| Crystal | Space group | System | Functional | Remark | Result | observed |
|---|---|---|---|---|---|---|
| Cd6S3SeTe2 | No. 156 | - | HSE06 hybrid DFT | - | atomic volume 29 A^3/atom | - |
| Zr3Ir2NiZnAl2 | No. 38 | - | GGA-PBEsol | - | electron-phonon resistivity at 300 K 49 μΩ·cm | - |
| ScInS2 | No. 194 | (0001)-plane biaxial strain: -4.5% | PET-OMAD-S (machine-learned potential) | - | atomic volume 20 A^3/atom | - |
| RhPtGe | No. 216 | - | GGA-PBEsol | - | stiffness matrix element C44 52.87 GPa; Poisson's ratio (Hill) 0.353; isotropic aggregate VP 4.804 km/s; polycrystalline transverse sound velocity 2.290 km/s; θD^el 306.4 K | - |
| Ba2ErSbO6 | No. 225 | - | GGA-PBEsol | - | atomic volume 15 A^3/atom | volume 14.80 Å³/atom (diffraction) |
| ScSnTe | No. 129 | P = 2 GPa | DFT-LDA | - | atomic volume 23 A^3/atom | - |
| Ti2TaB6 | No. 191 | - | r2SCAN meta-GGA | - | heat of formation -1.0 eV/atom | - |
| beta-TeO3 | - | +3% strain along [0001], no Poisson relaxation | r2SCAN meta-GGA | - | lowest zone-centre optic mode frequency (negative when imaginary) 217.2 cm-1; average high-frequency dielectric constant 4.726; polarization-averaged long-wavelength refractive index 2.174 | - |
| Sc2Co3Pt | No. 166 | - | WC | - | magnetic moment 0.5 μB per atom | - |
| Al3BP4 | No. 38 | - | GFN1-xTB (tight binding) | - | atomic volume 19 A^3/atom | - |
| BaScSb | No. 129 | - | PET-OMat-S (machine-learned potential) | - | atomic volume 34 A^3/atom | - |
| CaSnS2 | P4/nmm | started as Pmn21 | HSE06 hybrid DFT | - | heat of formation -1.3 eV/atom | - |
| MoRu5Si4 | No. 123 | - | PBEsol+SOC | doubtful | DOS within ~0.2 eV of EF 0.263 states/eV per atom | - |
| Ti2TaGeSi5 | No. 5 | - | r2SCAN meta-GGA | - | DOS within ~0.2 eV of EF 0.279 states/eV per atom | - |
| TiGa | No. 62 | - | r2SCAN meta-GGA | - | structural energy difference relative to the P4/mmm form 54.72 meV per atom | - |
| Ti2NbB2 | No. 127 | in the Ti2VB2 lattice | rev-vdW-DF2 | - | theoretical E_gap 0.0 eV | - |